1. orthorhombic AuCa2Ge4Pt3 in C222, no. 21, indium substitutional on germanium (In_Ge) (site 1 of 3), 1 in 12: DFT-PBEsol near-Fermi-level density of states (DOS, window half-width ≈ 0.4 eV) 0.433 states/eV per atom
2. tetragonal CrPd12Sn3 in P4/mmm, no. 123, neutral tin on the palladium site (Sn_Pd) (site 3 of 5), 32-atom cell: DFT-PBEsol near-Fermi-level density of states (DOS, window half-width ≈ 0.4 eV) 0.602 states/eV per atom, spin polarization near the Fermi level 37.96 %, cell spin magnetic moment 6.676 μB, maximum site-projected spin moment 3.072 μB
3. hexagonal Nb3Se4 in P63/m, no. 176, cobalt substitutional on niobium (Co_Nb), 1 in 12: DFT-HSE06 near-Fermi-level density of states (DOS, window half-width ≈ 0.4 eV) 0.261 states/eV per atom, spin polarization near the Fermi level 7.51 %, cell spin magnetic moment 1.493 μB, maximum site-projected spin moment 2.015 μB
4. monoclinic CGe2Si7 in Cm, no. 8: DFT-PBEsol near-Fermi-level density of states (DOS, window half-width ≈ 0.4 eV) 0.072 states/eV per atom
5. W3Mo4 in I4/mmm: DFT-HSE06 near-Fermi-level density of states (DOS, window half-width ≈ 0.4 eV) 0.410 states/eV per atom
6. orthorhombic Ag4Al3 in Immm, no. 71, neutral nitrogen interstitial defect (N_i), 35-atom cell: HISS near-Fermi-level density of states (DOS, window half-width ≈ 0.4 eV) 0.221 states/eV per atom
7. Li2PdSb in F-43m, neutral Pd vacancy, 32-atom cell: r²SCAN+D3(BJ) near-Fermi-level density of states (DOS, window half-width ≈ 0.4 eV) 0.308 states/eV per atom
8. Al8N2P4SbAs in Amm2: DFT-r2SCAN near-Fermi-level density of states (DOS, window half-width ≈ 0.4 eV) 0.042 states/eV per atom, mixing enthalpy with respect to Pmm2 Al4NP2As and Pmm2 Al4NP2Sb 6.168 meV per atom
9. inverse Heusler CoFe2Ge, scandium substitutional on cobalt (Sc_Co), 1 in 8: DFT-r2SCAN near-Fermi-level density of states (DOS, window half-width ≈ 0.4 eV) 0.609 states/eV per atom, spin polarization near the Fermi level -38.47 %, cell spin magnetic moment 46.38 μB, maximum site-projected spin moment 2.912 μB
10. AlB2-type B2Nb in P6/mmm, no. 191, iron substitutional on niobium (Fe_Nb), 1 in 8: DFT-r2SCAN near-Fermi-level density of states (DOS, window half-width ≈ 0.4 eV) 0.326 states/eV per atom, spin polarization near the Fermi level -7.92 %, cell spin magnetic moment 3.33 μB, maximum site-projected spin moment 3.066 μB
11. trigonal Co7CuNi2 in P3m1, no. 156: r²SCAN+rVV10 near-Fermi-level density of states (DOS, window half-width ≈ 0.4 eV) 0.723 states/eV per atom, spin polarization near the Fermi level -63.12 %, maximum site-projected spin moment 1.910 μB
12. trigonal HfZn8Zr3 in P3m1, no. 156, neutral zirconium monovacancy (V_Zr) (next to 3 Hf, 12 Zn and 1 Zr), 36-atom cell: DFT-r2SCAN near-Fermi-level density of states (DOS, window half-width ≈ 0.4 eV) 0.813 states/eV per atom
13. trigonal NbS8SnW2 in P3m1, no. 156, indium substitutional on tungsten (In_W) (site 2 of 2), 1 in 6: DFT-HSE06 near-Fermi-level density of states (DOS, window half-width ≈ 0.4 eV) 0.280 states/eV per atom
14. tetragonal Au4Ti in I4/m, no. 87: AM05 near-Fermi-level density of states (DOS, window half-width ≈ 0.4 eV) 0.767 states/eV per atom
15. LaIr2SnGe in P4/nmm, Al substituting for Ge, 1 in 8: optB88-vdW near-Fermi-level density of states (DOS, window half-width ≈ 0.4 eV) 0.601 states/eV per atom
16. tetragonal In2La4O in I4/mmm, no. 139: vdW-DF-cx near-Fermi-level density of states (DOS, window half-width ≈ 0.4 eV) 0.981 states/eV per atom
17. tetragonal FePt2V in P4/mmm, no. 123, neutral vanadium monovacancy (v_V), 32-atom cell: DFT-r2SCAN (remark: doubtful) near-Fermi-level density of states (DOS, window half-width ≈ 0.4 eV) 0.540 states/eV per atom, spin polarization near the Fermi level -66.36 %, cell spin magnetic moment 11.6 μB, maximum site-projected spin moment 3.264 μB
18. rhombohedral CrSe8Sn4 in R-3m, no. 166, neutral boron interstitial defect (B_i), 26-atom cell: DFT-r2SCAN near-Fermi-level density of states (DOS, window half-width ≈ 0.4 eV) 0.281 states/eV per atom, spin polarization near the Fermi level 23.13 %, cell spin magnetic moment 6.599 μB, maximum site-projected spin moment 3.409 μB
19. MoNi5 in F-43m, W substituting for Mo, 1 in 4: DFT-PBEsol near-Fermi-level density of states (DOS, window half-width ≈ 0.4 eV) 0.954 states/eV per atom
20. monoclinic Ga2LaPdSi in C2, no. 5: DFT-PBEsol near-Fermi-level density of states (DOS, window half-width ≈ 0.4 eV) 0.280 states/eV per atom
21. monoclinic HfSeTe in Cm, no. 8, iodine substitutional on tellurium (I_Te) (site 4 of 5), 1 in 10: TM near-Fermi-level density of states (DOS, window half-width ≈ 0.4 eV) 0.266 states/eV per atom
22. Nb8N in P42/mnm, Ta substituting for Nb (14-fold site), 1 in 32: DFT-r2SCAN near-Fermi-level density of states (DOS, window half-width ≈ 0.4 eV) 0.864 states/eV per atom
23. Nb2In in I4/mmm, Ta substituting for Nb, 1 in 18: r²SCAN+rVV10 near-Fermi-level density of states (DOS, window half-width ≈ 0.4 eV) 0.796 states/eV per atom
24. tetragonal CoPt2Sc in P4/mmm, no. 123: optB88-vdW near-Fermi-level density of states (DOS, window half-width ≈ 0.4 eV) 0.914 states/eV per atom, spin polarization near the Fermi level -52.70 %, maximum site-projected spin moment 1.419 μB
25. monoclinic La3Pt8Y in Cm, no. 8, calcium substitutional on lanthanum (Ca_La) (next to 4 La and 12 Pt), 1 in 9: r²SCAN+SOC (remark: doubtful: the average over energy may be far from the value at the Fermi level itself, and can even change the other way) near-Fermi-level density of states (DOS, window half-width ≈ 0.4 eV) 0.494 states/eV per atom
26. Sr2FeO3Cl in P4/nmm: rSCAN near-Fermi-level density of states (DOS, window half-width ≈ 0.4 eV) 0.114 states/eV per atom, spin polarization near the Fermi level -48.86 %, maximum site-projected spin moment 3.967 μB [observed: ordered moment 3.93 μB (for Fe, at 4 K, by neutron diffraction, on a powder)]
27. tetragonal Ir3NiSc4 in I4/mmm, no. 139, ruthenium substitutional on iridium (Ru_Ir) (site 1 of 2), 1 in 12: DFT-PBEsol near-Fermi-level density of states (DOS, window half-width ≈ 0.4 eV) 0.421 states/eV per atom
28. monoclinic Pd2Pt4V in C2/m, no. 12, neutral palladium on the platinum site (Pd_Pt) (next to 4 Pd, 6 Pt and 2 V), 28-atom cell: r²SCAN+SOC near-Fermi-level density of states (DOS, window half-width ≈ 0.4 eV) 0.948 states/eV per atom
29. HfTaW2Si2 in Fmm2, Ti substituting for W, 8.33% Ti: DFT-PBEsol near-Fermi-level density of states (DOS, window half-width ≈ 0.4 eV) 0.659 states/eV per atom
30. tetragonal Al5Co2Ta in I4/mmm, no. 139, neutral tantalum monovacancy (V_Ta), 40-atom cell: DFT (LDA) near-Fermi-level density of states (DOS, window half-width ≈ 0.4 eV) 0.365 states/eV per atom
31. cubic Fe2MnSi in Fm-3m, no. 225: vdW-DF2 near-Fermi-level density of states (DOS, window half-width ≈ 0.4 eV) 0.805 states/eV per atom, spin polarization near the Fermi level 85.74 %, maximum site-projected spin moment 2.271 μB
32. tetragonal CeGe2Ru2 in I4/mmm, no. 139, neutral germanium on the ruthenium site (Ge_Ru), 25-atom cell: PBEsol+SOC near-Fermi-level density of states (DOS, window half-width ≈ 0.4 eV) 1.597 states/eV per atom, cell spin magnetic moment 1.709 μB, maximum site-projected spin moment 0.311 μB, maximum absolute m_orb over all atomic sites 0.280 μB